Calculated properties

| crystal | symmetry | experiment | theory | result |
|---|---|---|---|---|
| Sc2FeCuCo4C2 | I4/mmm, #139 | - | HSE06 | calculated energy band gap 0.00 eV |
| alpha-NbPd3 | - | volume 15.01 Å³/atom (diffraction) | HSE06 | cell volume per atom 15.1 Å3/atom |